DFT results

## TiPdAl (P-62m)
MACE-MPA-0 (machine-learned potential) results
softest optical mode frequency at q = 0 (negative if unstable): 92.78 cm-1

## tetragonal copper aluminum ditelluride (P-4m2, tetragonal)
PBEsol results
softest optical mode frequency at q = 0 (negative if unstable): 56.70 cm-1
direction-averaged lattice contribution to the thermal conductivity at 300 K: 14.43 W/(m K)
κL perpendicular to c at 300 K: 14.95 W/(m K)
c-axis component of the lattice thermal conductivity tensor at 300 K: 13.38 W/(m K)
average κL at 300 K (isotopically pure): 14.89 W/(m K)
expt.: CuAlTe2 (I-42d): thermal conductivity = 5.6 W/(m K) (300 K, less the electrons' part); CuAlTe2 (chalcopyrite, I-42d): thermal conductivity = 0.0325 W/(cm K), or 3.25 W/(m K), thermal conductivity = 0.032 W/(cm K)

## cubic Laves phase NbCr2, -2.4% uniaxial deformation along [110]
PBEsol results
softest optical mode frequency at q = 0 (negative if unstable): 193.7 cm-1

## trigonal B3PAsSb (P3m1, trigonal), biaxial ε∥ = -1.5%, (0001) plane
PET-MAD-S 1.6 (machine-learned potential) results
softest optical mode frequency at q = 0 (negative if unstable): 101.3 cm-1
direction-averaged lattice contribution to the thermal conductivity at 300 K: 215.5 W/(m K)
κL perpendicular to c at 300 K: 269.7 W/(m K)
c-axis component of the lattice thermal conductivity tensor at 300 K: 107.3 W/(m K)
average κL at 300 K (isotopically pure): 252.2 W/(m K)

## cubic PtAg3 (Pm-3m, cubic), 4 GPa
EAM (force field) results
softest optical mode frequency at q = 0 (negative if unstable): 113.1 cm-1

## Pb4Hg2S3Se3 (C2/m)
PBEsol results
softest optical mode frequency at q = 0 (negative if unstable): -36.70 cm-1

## monoclinic Ga2SbB2P5 (Cm, monoclinic), with the lattice vectors of Ga2AlB2P5
r2SCAN results
softest optical mode frequency at q = 0 (negative if unstable): 50.67 cm-1

## rhombohedral ordered Mg0.2Cd0.4Hg0.4Te (R3m, rhombohedral), +2% biaxial strain in (0001), no Poisson relaxation
PET-OMat-S+D3(BJ) (machine-learned potential) results
softest optical mode frequency at q = 0 (negative if unstable): 16.53 cm-1